Simulation summary

[PET-MAD-S 1.6 (machine-learned potential)] In2AlAs3 (I-4m2): cell volume per atom = 26.4 Å³ per atom
[PET-OMat-S (machine-learned potential)] HT-clinoenstatite magnesium metasilicate: cell volume per atom = 11.2 Å³ per atom; vs measured: MgSiO3 (Pbca): volume 10.41 Å³/atom (diffraction)
[PBE] InAl2GaO6 (R3): cell volume per atom = 10.0 Å³ per atom
[PBEsol] PdPt5ZnAl (I212121): cell volume per atom = 14.5 Å³ per atom
[PBE] GaAl5As6 (Pmm2): cell volume per atom = 23.6 Å³ per atom
[PBEsol] AgGaNBr (R3m): cell volume per atom = 16.9 Å³ per atom
[PET-MAD-S 1.6 (machine-learned potential)] HfTi3N4 (C2/m): cell volume per atom = 10.1 Å³ per atom
[GFN1-xTB (tight binding)] Al4AsP3 (P-43m): cell volume per atom = 21.4 Å³ per atom
[PBEsol] NaGaF4 (Cmcm): cell volume per atom = 13.2 Å³ per atom
[PBEsol] Na2K2H3Cl (I4/mmm): cell volume per atom = 21.6 Å³ per atom
[GFN1-xTB (tight binding)] Si2SnGe (Pm): cell volume per atom = 24.8 Å³ per atom
[PBE] MnP-type nickel monosilicide (Pnma): cell volume per atom = 12.2 Å³ per atom; vs measured: volume 12.10 Å³/atom (diffraction)
[PET-MAD-S 1.6 (machine-learned potential)] Au2Ag7In2Sn (Amm2): cell volume per atom = 19.1 Å³ per atom
[SevenNet-l3i5 (machine-learned potential)] IrNiGe2 (Pmn21): cell volume per atom = 14.9 Å³ per atom
[PBEsol] alpha-PbO2-type stannic oxide (Pbcn): cell volume per atom = 12.0 Å³ per atom; vs measured: SnO2 (P42/mnm): volume 11.91 Å³/atom (diffraction)
[PBEsol] NaBH4 (sodium tetrahydroborate) (P42/nmc) (remark: doubtful): cell volume per atom = 8.9 Å³ per atom
[AM05] In3AlSb2As2 (Pmm2): cell volume per atom = 30.3 Å³ per atom
[PBE] SnGeCSi5 (Amm2): cell volume per atom = 18.4 Å³ per atom
[PBEsol] AgInSe2 (silver indium diselenide) (P3m1): cell volume per atom = 27.6 Å³ per atom; vs measured: AgInSe2 (I-42d): volume 27.00 Å³/atom (diffraction)
[LDA] thenardite (sodium sulphate) (Fddd): cell volume per atom = 11.8 Å³ per atom; vs measured: volume 12.67 Å³/atom (diffraction)
[MACE-MPA-0 (machine-learned potential)] TiPdSi2 (Pmc21): cell volume per atom = 14.6 Å³ per atom
[PBEsol] MgCdZn2Si2O8 (C2): cell volume per atom = 11.9 Å³ per atom
[PBE] EuMnO2 (R-3m) (remark: not the ground state): cell volume per atom = 13.6 Å³ per atom
[r²SCAN] ScAlMgO4 (R3m): cell volume per atom = 10.8 Å³ per atom